Calculated properties

According to GGA-PBEsol, monoclinic Ba3ZnInGe2 [C2/c] has a formation energy of -0.50 eV per atom.

According to HSEsol, Sn substituting for P (next to 1 Al and 3 Ga) in Ga7AlN6P2 [P3m1] (1 in 8) has a density of states within about 0.4 eV of the Fermi level of 0.054 states/eV per atom.

According to HSE, Ta10IrPd [P-1] has a longitudinal speed of sound in a polycrystal of 4.534 km/s, a transverse speed of sound in a polycrystal of 2.306 km/s and an elastic Debye temperature of 297.2 K.

At the r²SCAN level, erbium substituting for indium in trigonal InGa5P3As3 [P3m1] (substitution level 1/4) shows a substitution energy of -1.51 eV.

According to HSE03, a tetragonal Y5Bi4S(001) slab [I4/m] (9.2 Å thick film) has a work function of 3.45 eV.

According to LDA, tetragonal Ir4Co5 [I4/mmm] has a net magnetic moment of 0.32 μB per atom.

At the HSE12s level, cubic RuPdGa2 [Fm-3m] shows a density of states within about 0.4 eV of the Fermi level of 0.337 states/eV per atom.

According to GGA-PBEsol, a neutral manganese-site vacancy in tetragonal Sr2MnAsO6 [I4/m] (periodic cell with 40 atoms) has a mean outward shift of the defect site's first shell of neighbours of 0.153 Å and a largest shift of a host atom of 0.245 Å.

According to r²SCAN, neutral antisite chromium on the molybdenum sublattice in orthorhombic V4MoCr3 [Pmmm] (periodic cell with 32 atoms) has a density of states within about 0.4 eV of the Fermi level of 0.993 states/eV per atom.

At the r2SCAN+D3(BJ) level, cadmium substituting for copper in monoclinic Pt2CuS4 [P2/m] (substitution level 1/4) shows a substitution energy of 0.11 eV.

According to GGA-PBEsol, trigonal ZrGe2O6 [P-31m] has a bulk modulus of 225 GPa.

At the HSE level, a rhombohedral Ti3AgTe6(11-20) slab [R-3] (6.6 Å thick film) (remark: doubtful: it includes the strain energy of another functional's geometry) shows a surface energy of 0.36 J/m².

According to GGA-PBEsol, a hexagonal Y3PtIn3Sn2(10-10) slab [P-62m] (13.0 Å thick film) has a density of states within about 0.2 eV of the Fermi level of 0.380 states/eV per atom.

At the PET-OMat-S (machine-learned potential) level, orthorhombic Cr2Co2Ni3Pt [Fmmm] shows a volume of 11.7 Å³ per atom.

According to PBEsol+DMFT, a monoclinic Pb2RuBiO6(001) slab [P21/c] (12.5 Å thick film) (remark: not the ground state) has a largest lasting moment of a d shell in the paramagnet of 2.398 μB and a largest instantaneous moment of a d shell of 2.703 μB.

According to HSE, HfTi3Pd2 [P4mm] (remark: doubtful: it includes the strain energy of another functional's geometry) has a formation energy of -0.51 eV per atom.

At the r2SCAN+D3(BJ) level, a sheet of tetragonal ThNAt [P4/nmm] (3 layers thick) shows a cleavage energy of 0.30 J/m².

According to r2SCAN-L, a tetragonal Al2MoO6(001) slab [P42/mnm] (12.9 Å thick film) has an electron affinity of 3.75 eV.

At the PET-OMat-S (machine-learned potential) level, tetragonal Ni7Ge2Si [I4/mmm] shows a shear modulus (Hill average) of 63.62 GPa, a Young's modulus (Hill average) of 169.6 GPa, an elastic constant C11 of 222.7 GPa, an elastic constant C12 of 132.0 GPa, an elastic constant C13 of 150.9 GPa and an elastic constant C33 of 212.8 GPa.

According to MS0, a monoclinic Ga2AlAsTe3(010) slab [Cm] (6.1 Å thick film) has an ionization potential of 4.76 eV.

According to r²SCAN, an orthorhombic BaCa3Ge2(110) slab [Pmc21] (8.6 Å thick film) has a surface energy of 0.69 J/m².

According to SevenNet-0 (machine-learned potential), Mg8La [I4/mmm] (remark: doubtful: it relaxed to a cell whose proportions differ from the given one's by over 8%) has an elastic constant C44 of 17.18 GPa, a Poisson's ratio (Hill average) of 0.345, a longitudinal speed of sound in a polycrystal of 4.678 km/s, a transverse speed of sound in a polycrystal of 2.273 km/s and an elastic Debye temperature of 259.6 K.

According to optB88-vdW, luzonite Cu3AsS4 has a density of states within about 0.4 eV of the Fermi level of 0.264 states/eV per atom.

At the r²SCAN level, titanium substituting for copper in delafossite CuInO2 (substitution level 1/7) shows a substitution energy of -0.59 eV.

According to HSE, a monoclinic PtNi3(010) slab [C2/m] (7.8 Å thick film) (remark: doubtful: the cells may be in different spin or electronic states, so their differences needn't come from the stated change) has a net magnetic moment of 0.79 μB per atom.

At the MS0 level, a sheet of monoclinic InGa3Te2Se2 [Cm] (1 ML) (remark: doubtful) shows an electron affinity of 4.32 eV.

At the SOGGA level, the (001) surface of alpha-GaBr2 [Pnna] (5.0 Å film) shows an electron affinity of 3.21 eV.

According to HSE, the (010) surface of Cu2GeS3 [Cmc21] (9.6 Å film) has a calculated band gap of 1.84 eV. Measurements on bulk Cu2GeS3 (Cc) find a band gap of 1.59 eV (exciton photoluminescence).

At the r²SCAN level, Hf4Ru7Si6 [Im-3m] shows a lattice constant a of 7.986 Å.

At the GGA-PBEsol level, a cubic Ba2CaWO6(110) slab (5.9 Å thick film) shows a surface energy of 0.91 J/m².

At the HSE level, P substituting for N (site 2 of 3) in In2Ga3N5 [I-4m2] (1 in 25) (remark: doubtful: it includes the strain energy of another functional's geometry) shows a substitution energy of 1.15 eV.

At the r²SCAN level, the (001) surface of TiVSn [I4/mmm] (7.1 Å film) shows a density of states within about 0.2 eV of the Fermi level of 0.758 states/eV per atom.